Calculated properties

| formula | space group | functional | fully quasi-harmonic mean linear thermal expansivity at room temperature computed with r2SCAN [ppm/K] | percentage of the positive CTE contribution offset by negative-Grüneisen modes at room temperature (r2SCAN) [%] | expt. |
|---|---|---|---|---|---|
| α-zinc orthovanadate | - | r2SCAN | 11.2 | 0.00 | linear thermal expansion coefficient 18.1 10⁻⁶/K (298 to 873 K, mean coefficient) |
| Zr5Sn3 | P63/mcm | r2SCAN+rVV10 | 8.2 | 0.00 | - |
| SrGd2O4 | Pnma, #62 | r2SCAN | 11.7 | 0.00 | - |
| ZrNbN | P4/nmm, #129 | r2SCAN | 5.6 | 0.00 | - |